Q: What does r2SCAN+D3(BJ) give for trigonal potassium germanium fluoride?
A: The calculated band gap is 7.1 eV.

Task: estimate the HSE06 result for tetragonal MoKPO5Cl (P4/nmm, tetragonal).
Answer: calculated band gap 2.5 eV

Task: estimate the PBEsol result for tetragonal AgPd6Pt (P4/mmm, tetragonal).
Answer: calculated band gap 0.0 eV

Task: estimate the MS-PBEl result for IrIn (C2/m).
Answer: calculated band gap 0.0 eV

Task: estimate the HSE06 result for trigonal Zr6CN2 (P-31m, trigonal).
Answer: calculated band gap 0.0 eV

Task: estimate the BEEF-vdW result for orthorhombic CoCr3 (Cmcm, orthorhombic) (remark: doubtful).
Answer: calculated band gap 0.0 eV

Task: estimate the PBEsol result for monoclinic Zn3SSe2 (Cc, monoclinic).
Answer: calculated band gap 1.5 eV

Task: estimate the r2SCAN result for monoclinic AlCo2Si (P2_1, monoclinic).
Answer: calculated band gap 0.0 eV

Task: estimate the r2SCAN result for the tetragonal Zn2Cu4Y (100) surface (I4/mmm, tetragonal) (9.5 Å thick).
Answer: calculated band gap 0.0 eV

Task: estimate the HSE06 result for a (100)-cut slab of GaPd2Sr2 (with a thickness of about 10 Å, orientation given in the ordered crystal's own axes).
Answer: calculated band gap 0.0 eV

Q: What does HISS give for the cubic BiAuPd2 (110) surface (Fm-3m, cubic) (7.0 Å thick)?
A: The calculated band gap is 0.0 eV.

Task: estimate the HSE06 result for the orthorhombic Nb2TiSi6 (001) surface (C222, orthorhombic) (19.7 Å thick).
Answer: calculated band gap 0.0 eV

Q: What does HSE06 give for tetragonal Ga5Sc4Ca (P4/mmm, tetragonal)?
A: The calculated band gap is 0.0 eV.

Q: What does HSE06 give for the tetragonal CuSrGe (110) surface (I4_1md, tetragonal) (12.1 Å thick)?
A: The calculated band gap is 0.0 eV.

Q: What does HISS give for the orthorhombic CdBeSe2 (100) surface (Pna2_1, orthorhombic) (6.7 Å thick)?
A: The calculated band gap is 3.4 eV.

Task: estimate the HSE03 result for monoclinic PdNiY2Si (Cm, monoclinic).
Answer: calculated band gap 0.0 eV

Task: estimate the HSE06 result for monoclinic NiPtFeCo (P2/m, monoclinic).
Answer: calculated band gap 0.0 eV

Q: What does N12 give for a (010)-cut slab of In5Ag2Sr (with a thickness of about 12 Å, orientation given in the ordered crystal's own axes)?
A: The calculated band gap is 0.0 eV.

Q: What does mTASK give for the trigonal SnPbMgSe3 (11-20) surface (P3m1, trigonal) (6.2 Å thick)?
A: The calculated band gap is 1.3 eV.

Q: What does optB88-vdW give for the orthorhombic SnCuNb (010) surface (Pnma, orthorhombic) (5.8 Å thick)?
A: The calculated band gap is 0.0 eV.

Task: estimate the HSE06 result for the tetragonal Co4CaAs2 (001) surface (P4_2/mnm, tetragonal) (9.0 Å thick).
Answer: calculated band gap 0.0 eV

Task: estimate the HSE06 result for the hexagonal CrV5 (10-10) surface (P6_3/mmc, hexagonal) (8.5 Å thick).
Answer: calculated band gap 0.0 eV

Q: What does r2SCAN give for monoclinic BaSbO3 (C2/m, monoclinic)?
A: The calculated band gap is 0.9 eV.
Experimentally, BaSbO3 (breathing-distorted cubic perovskite, Fm-3m) has a smallest direct gap of 2.54 eV (powder, 300 K, diffuse reflectance spectroscopy).

Q: What does HSE06 give for trigonal LuLi2KSb2 (P-3m1, trigonal)?
A: The calculated band gap is 1.2 eV.